Calculated properties

With HSE, we obtain for SnCd4S2Te3 (space group R3m) a theoretical E$_g$^dir of 1.038 eV. Calculations on Mo1 O8 Si1 Y2 (space group I$\bar{4}$) ((001) in-plane biaxial strain of -1.2%) with HSE yield a theoretical E$_g$^dir of 3.911 eV. With HSE, we obtain for As3 K1 Mg4 (space group R$\bar{3}$m) (at the lattice parameters of KMg$_4$Sb$_3$) a theoretical E$_g$^dir of 0.864 eV. With sX-LDA, we obtain for Cd1 Hg1 S4 Zn2 (space group Cm) ([010] axis strained uniaxially by +0.75%) a theoretical E$_g$^dir of 1.745 eV. With DD-r²SCANH, we obtain for Hf1 O6 Sn2 (space group R$\bar{3}$) (pressurized to 2 GPa) a theoretical E$_g$^dir of 5.291 eV. Calculations on Cd1 Mo1 O8 Sr1 W1 (space group I$\bar{4}$) with DD-RSH-CAM+SOC yield a theoretical E$_g$^dir of 5.969 eV. Calculations on Ag1 Cs1 Hg1 Se2 (space group I$\bar{4}$m2) with HSE yield a theoretical E$_g$^dir of 1.053 eV. Calculations on I5 P1 Rb2 (space group I4mm) with BLYP+D3(BJ) yield a theoretical E$_g$^dir of 1.727 eV. Calculations on La1 Se2 Tl1 (space group R$\bar{3}$m) with LDA (VWN) yield a theoretical E$_g$^dir of 1.948 eV. With HLE16, we obtain for Bi2OTe2 (space group C2/m) a theoretical E$_g$^dir of 0.834 eV. With HSE12s, we obtain for Zr2SnS5Se (space group P3m1) (at 1 GPa) a theoretical E$_g$^dir of 1.895 eV. With r²SCAN+SOC, we obtain for ordered ZnS$_{0.5}$Te$_{0.5}$ (space group P3m1) ((11$\bar{2}$0) in-plane biaxial strain of +2.4%) a theoretical E$_g$^dir of 0.240 eV. With RS-DDH, we obtain for cubic perovskite strontium metasilicate ([110] axis strained uniaxially by -0.8%) a theoretical E$_g$^dir of 6.125 eV. Calculations on GaO (space group I4/mmm) with WC yield a theoretical E$_g$^dir of 1.472 eV. Calculations on S2 Sb2 Se1 (space group R$\bar{3}$m) with vdW-DF-cx (remark: doubtful: the gap is so narrow that the bands may be crossed or inverted) yield a theoretical E$_g$^dir of 0.142 eV. As measured, S2 Sb2 Se1 (alloy, Pnma) has a band gap of 1.42 eV (film, optical transmission). With HSE, we obtain for Li2 Nb1 O6 Ta1 (space group Amm2) ((001) biaxial strain, ε$_∥$ = +1%, ε$_⊥$ = 0) a theoretical E$_g$^dir of 5.090 eV. Calculations on tetragonal barium yttrium tantalate with GW (G0W0 from HSE06) yield a theoretical E$_g$^dir of 5.653 eV. In the lab, Ba2YTaO6 (Fm-3m) shows a band gap of 4.6 eV (powder, diffuse reflectance). Calculations on K1 O2 Sc1 (space group P6$_3$/mmc) with HSE yield a theoretical E$_g$^dir of 6.040 eV. Calculations on As1 Ba1 Rb1 (space group P4/nmm) with HSE yield a theoretical E$_g$^dir of 1.352 eV. With HSE, we obtain for As3 Ga3 In1 Sb1 (space group Pm) a theoretical E$_g$^dir of 0.177 eV, an arithmetic mean of the Voigt and Reuss shear moduli of 37.12 GPa, a Young's modulus (Voigt–Reuss–Hill average) of 92.58 GPa, a Poisson's ratio from the Hill-averaged bulk and shear moduli of 0.247, a calculated Vickers hardness (empirical relation) of 5.606 GPa and a speed of sound (longitudinal, polycrystalline) of 4.527 km/s. With optPBE-vdW, we obtain for W3MoS2Se6 (space group P3m1) a theoretical E$_g$^dir of 0.639 eV. With HSE, we obtain for O7 Si2 Sr1 Ti1 (space group Cmcm) a theoretical E$_g$^dir of 5.828 eV. With DD-RSH-CAM, we obtain for ordered GaP$_{0.2}$As$_{0.8}$ (space group I$\bar{4}$m2) ((001) biaxial strain, ε$_∥$ = +1.6%, ε$_⊥$ = 0) a theoretical E$_g$^dir of 1.232 eV. In the lab, unstrained GaP0.2As0.8 (alloy, F-43m) shows a band gap of 1.62 eV (300 K). With r²SCAN+D4, we obtain for B1 Cu2 Ga1 S4 (space group I$\bar{4}$) a theoretical E$_g$^dir of 2.224 eV. Calculations on Hf1 O4 Zn2 (space group Pbam) with HSE yield a theoretical E$_g$^dir of 4.425 eV. Calculations on magnesium cyanamide (space group R$\bar{3}$m) ((0001) in-plane biaxial strain of +2.25%) with GGA-PBEsol yield a theoretical E$_g$^dir of 4.327 eV. With HSE, we obtain for β-gallium(III) nitride ((110) in-plane biaxial strain of -2%) a theoretical E$_g$^dir of 3.107 eV. Experimentally, unstrained GaN (zincblende, F-43m) has a band gap of 3.3 eV (0 K, direct). Calculations on As1 Bi3 Se2 Te4 (space group Cm) with vdW-DF-cx (remark: doubtful: the gap is so narrow that the bands may be crossed or inverted) yield a theoretical E$_g$^dir of 0.145 eV. Calculations on Ag3 As2 O8 Sc1 (space group C2/m) (uniaxial [010] strain of +3%, laterally clamped) with HSE yield a theoretical E$_g$^dir of 2.892 eV. With HSE06+D3, we obtain for zirconium(IV) sulfide (space group P6$_3$mc) ([0001] axis strained uniaxially by +2.4%) a theoretical E$_g$^dir of 2.580 eV, a strain-induced change in total energy of 0.538 meV per atom and a uniaxial stress (tension positive) of 0.422 GPa. With B3PW91, we obtain for beryllia (space group F$\bar{4}$3m) a theoretical E$_g$^dir of 9.786 eV. In the lab, BeO (wurtzite, P63mc) shows a band gap of 10.6 eV. With GGA-PBEsol, we obtain for Al2 Bi1 La1 O6 (space group R3) ((0001) biaxial strain, ε$_∥$ = +3%, ε$_⊥$ = 0) a theoretical E$_g$^dir of 3.156 eV.